Calculations on trigonal Be6S5O [P31m] (+0.8% biaxial strain in the (0001) plane) with DFT-PBEsol yield a volume of 13 Å^3/atom.
With DFT-HSE06, we obtain for stannite Cu2ZnGeSe4 [I-42m] (+1% biaxial strain in the (001) plane) a volume of 22 Å^3/atom. In the lab, unstrained Cu2ZnGeSe4 (I-42m) shows a volume of 21.73 Å³/atom (diffraction).
With DFT-r2SCAN, we obtain for orthorhombic ordered Co2Hf0.5Ti0.5Si2 [Cmmm] an electronic density of states near the Fermi level (within about 0.2 eV) of 0.460 states/eV per atom.
With DFT-r2SCAN, we obtain for orthorhombic Ta3Mo5 [Fmmm] an EPC constant λ of 0.257 and a conduction-electron mean free path at 300 K of 17.08 nm.
With DFT-PBEsol, we obtain for monoclinic Ga3GeCN3 [Pm] (at 1.5 GPa) a total (electronic + ionic) dielectric constant of 11.
With DFT-r2SCAN, we obtain for tetragonal W4Ag [I4/mmm] a c-axis resistivity scaling figure of merit (ρ0λ) of 11.29 10⁻¹⁶ Ω m².
With DFT-r2SCAN, we obtain for D03 Fe3Ge (-1.2% uniaxial strain along [111]) a magnetization M of 1.8 μB/atom. Experimentally, unstrained Fe3Ge (Fm-3m) has a saturation moment per atom of 1.323 μB (saturation magnetisation).
Calculations on monoclinic B5N2Sb2As [Cm] with AM05 yield an electronic density of states near the Fermi level (within about 0.4 eV) of 0.076 states/eV per atom.
With PET-OMat-S (machine-learned potential), we obtain for rhombohedral Sc3In3GaN7 [R3m] (-0.5% biaxial strain in the (0001) plane) a volume of 12 Å^3/atom.
Calculations on orthorhombic ScNbO4 [Pnc2] with DFT-PBEsol yield a volume of 12 Å^3/atom.
Calculations on ScAgSiSn [Pmmm] with DFT-r2SCAN yield a crystal density of 6.487 g cm⁻³, a ⟨dNN⟩ of 2.872 Å, an a of 4.046 Å, a lattice parameter b of 4.078 Å, a lattice parameter c of 4.649 Å and a ⟨d⟩ from the Si site to its 12 NNs of 3.015 Å.
Calculations on rhombohedral ordered Mg0.8Zn0.2S [R-3m] with DFT-r2SCAN yield a total (electronic + ionic) dielectric constant of 22.
Calculations on tetragonal ordered Rb0.5Na0.5MgP [P4mm] with BEEF-vdW yield a wavenumber of the lowest-lying optical phonon at the Brillouin zone centre (negative if imaginary) of 46.28 1/cm.
Calculations on Li2YAlSeS3 [Pm] with PET-OMat-S+D3(BJ) (machine-learned potential) yield a G_Hill of 35.84 GPa, a VRH Young's modulus of 88.85 GPa, a VRH Poisson's ratio of 0.239, a polycrystalline longitudinal sound velocity of 5.468 km s⁻¹, an isotropic aggregate VS of 3.200 km s⁻¹ and a Debye temperature ΘD from the average sound velocity of 402.5 K.
With DFT-PBEsol, we obtain for monoclinic Cd2MgHg2ZnS6 [Cm] a wavenumber of the lowest-lying optical phonon at the Brillouin zone centre (negative if imaginary) of 25.81 1/cm.
Calculations on monoclinic Na2MgTiTe4 [P2/m] with PET-OMAD-S (machine-learned potential) yield a B0 of 33 GPa.